First-principles data

Q: What does DFT-r2SCAN give for Br substituting for Te in NiAs-type CrTe (space group P63/mmc) (16.7% Br)?
A: The a-axis length is 4.120 Å, the lattice parameter c is 6.501 Å, the average distance from the dopant site to its 6 nearest neighbors is 2.932 Å and the lattice volume change on a per-atom basis is 0.617 %.

Task: estimate the DFT (LDA) result for Mn2V2O7 (manganese(II) pyrovanadate) (space group C2/m).
Answer: a-axis length 6.116 Å, b lattice parameter 8.501 Å, lattice parameter c 4.968 Å, crystal density 4.240 g/cm³, average nearest-neighbor distance ⟨d_NN⟩ 1.786 Å and conventional unit cell angle β 101.0 °
Experimentally, it has a = 6.713, b = 8.725, c = 4.969 Å (beta, monoclinic, diffraction, on the paper's own axes) and a density of 3.8 g/cm³ (thortveitite type, X-ray).

Task: estimate the DFT-r2SCAN result for the point defect Se_P in In3P2As (space group P-3m1) (1/8 substitution).
Answer: a-axis length 3.932 Å, lattice parameter c 9.746 Å, average distance from the dopant site to its 6 nearest neighbors 2.857 Å and lattice volume change on a per-atom basis 1.186 %

Q: What does DFT-PBE give for orthorhombic palladium monosilicide?
A: The a-axis length is 5.620 Å, the b lattice parameter is 3.466 Å, the lattice parameter c is 6.193 Å, the crystal density is 7.406 g/cm³, the average nearest-neighbor distance ⟨d_NN⟩ is 2.460 Å and the separation of the closest pair of atoms is 2.460 Å.
In experiments on it, a = 5.599, b = 3.381, c = 6.133 Å (diffraction, on the paper's own axes) and the density is 7.69 g/cm³.

Task: estimate the DFT-PBE result for a Rb-on-K substitution (14-fold site) in K2H4PN (space group Pm, No. 6) (1 in 8).
Answer: a-axis length 5.773 Å, b lattice parameter 4.350 Å, lattice parameter c 6.184 Å, average distance from the dopant site to its 14 nearest neighbors 3.408 Å and lattice volume change on a per-atom basis 1.956 %

Task: estimate the DFT-PBE result for Se substituting for I (4-fold site) in BaI2 (space group P-62m) (8.33% Se).
Answer: a-axis length 9.256 Å, lattice parameter c 5.299 Å, average distance from the dopant site to its 4 nearest neighbors 3.251 Å and lattice volume change on a per-atom basis -1.072 %

Task: estimate the PBE+D3(BJ) result for the point defect Sb_S in PtSTe (space group P3m1) (11.1% Sb-doped).
Answer: a-axis length 3.856 Å, lattice parameter c 4.820 Å, average distance from the dopant site to its 3 nearest neighbors 2.630 Å and lattice volume change on a per-atom basis 2.917 %

Q: What does DFT (LDA) give for the point defect Ga_Zn in magnesium zinc oxide Mg3Zn2O5 (space group C2/m) (1/6 substitution)?
A: The a-axis length is 9.887 Å, the b lattice parameter is 2.980 Å, the lattice parameter c is 7.289 Å, the average distance from the dopant site to its 6 nearest neighbors is 2.054 Å and the lattice volume change on a per-atom basis is 1.838 %.

Q: What does DFT-PBEsol give for the point defect Mn_Ag in AgInSe2 (AISe) (space group P4/nmm) (1/8 substitution)?
A: The a-axis length is 3.932 Å, the lattice parameter c is 11.32 Å, the average distance from the dopant site to its 6 nearest neighbors is 2.641 Å and the lattice volume change on a per-atom basis is -0.026 %.

Q: What does DFT-PBE give for CuAu-ordered Ga2PAs (with +1% equibiaxial strain applied parallel to (001))?
A: The a-axis length is 4.017 Å and the lattice parameter c is 5.581 Å.

Q: What does DFT-r2SCAN give for the strontium zirconium ruthenium oxide Sr2ZrRuO6 (space group I4/m)?
A: The a-axis length is 5.667 Å and the lattice parameter c is 8.123 Å.

Q: What does DFT-PBEsol give for LiZnSb (lithium zinc antimonide) (space group Cmc21)?
A: The a-axis length is 4.394 Å, the b lattice parameter is 7.621 Å and the lattice parameter c is 7.103 Å.

Q: What does DFT-PBEsol give for Ta2V3Si (space group P63/mmc)?
A: The a-axis length is 4.874 Å, the lattice parameter c is 8.325 Å, the crystal density is 10.52 g/cm³, the average nearest-neighbor distance ⟨d_NN⟩ is 2.564 Å and the separation of the closest pair of atoms is 2.377 Å.

Task: estimate the DFT-r2SCAN result for the barium sodium sulfide BaNa2S2 (space group P-3m1).
Answer: a-axis length 4.568 Å and lattice parameter c 7.458 Å

Task: estimate the DFT-PBE result for the point defect N_C in rock-salt zirconium(IV) carbide (1/16 substitution).
Answer: a-axis length 4.703 Å, average distance from the dopant site to its 6 nearest neighbors 2.353 Å and lattice volume change on a per-atom basis -0.414 %

Q: What does DFT-PBE give for the point defect Y_Lu in LuF3 (lutetium(III) fluoride) (space group P-3m1) (1/9 substitution)?
A: The a-axis length is 3.885 Å, the lattice parameter c is 4.265 Å, the average distance from the dopant site to its 8 nearest neighbors is 2.286 Å and the lattice volume change on a per-atom basis is 0.928 %.